Calculated properties

Calculations on tetragonal scandium niobate [#115] with GGA-PBE yield a calculated band gap of 1.9 eV. Measurements on ScNbO4 (P2/c) find an optical gap of 4.8 eV (from a fit with excitons, not a Tauc plot, at room temperature, by diffuse reflectance, on a powder).